MgPb<sub>3</sub>S<sub>2</sub>Se<sub>2</sub>(11-20) in R3m, 8.2 Å slab by HISS+SOC -> computed direct gap E<sub>g</sub>,dir 2.036 eV
Al<sub>3</sub>GaN<sub>4</sub> in P3m1, neutral vacancy on the N sublattice (site 4 of 4), 32 atoms per supercell by LDA (remark: doubtful) -> computed widest gap in the density of states around E<sub>F</sub> 2.425 eV; vs observed: Al0.75Ga0.25N (alloy, wurtzite, P63mc): band gap = 5.25 eV (film, 300 K, deep-UV photoluminescence)
Ba3ZrRu2O9 in P63/mmc, Ag substituting for Ru, 1 in 4 by r2SCAN -> density of states within about 0.4 eV of the Fermi energy 0.477 states/eV per atom
HfPdSi in Pnma, W substituting for Hf, 12.5% W by r2SCAN -> lattice parameter along the a axis 6.513 Å, unit-cell parameter b 3.862 Å, c 7.523 Å, average distance from the dopant site to its 15 nearest neighbors 2.990 Å, ΔV/V (per-atom volumes) -1.592 %
AgInTeS in I212121 by r2SCAN -> E<sub>form</sub> -0.45 eV atom⁻¹
Sc<sub>6</sub>Zn<sub>5</sub>Sn(0 1 0) in Cmmm, 21.3 Å slab by PBEsol -> density of states within about 0.2 eV of the Fermi energy 0.999 states/eV per atom
TiRu<sub>4</sub>Ge<sub>3</sub> in I4/mmm by PBEsol -> lowest zone-center optical phonon frequency (negative if imaginary) 107.4 cm^-1
Mg3Au2Zn2 in Cmmm, (110) surface, 11.9 Å film by r²SCAN+SOC -> density of states within about 0.2 eV of the Fermi energy 0.341 states/eV per atom
V<sub>2</sub>GaC in P6<sub>3</sub>/mmc, As-for-Ga substitution, substituted fraction x = 1/8 by HSEsol+SOC -> density of states within about 0.4 eV of the Fermi energy 0.404 states/eV per atom
W<sub>3</sub>B<sub>2</sub>(1 0 1) in P4/mbm, 9.7 Å slab by PET-MAD-S 1.6 (machine-learned potential) -> specific surface energy 3.48 J m-2
YScSb in P4/nmm by PBEsol -> density of states within about 0.2 eV of the Fermi energy 0.857 states/eV per atom, Hill shear modulus 44.77 GPa, Hill-averaged Young's modulus 112.3 GPa, C11 118.5 GPa, C12 60.78 GPa, C13 42.96 GPa
Rh<sub>3</sub>NiGa<sub>2</sub> in P-3m1 by MACE-MPA-0 (machine-learned potential) (remark: without LO-TO splitting) -> maximum zone-center phonon frequency (no LO-TO splitting) 206 cm^-1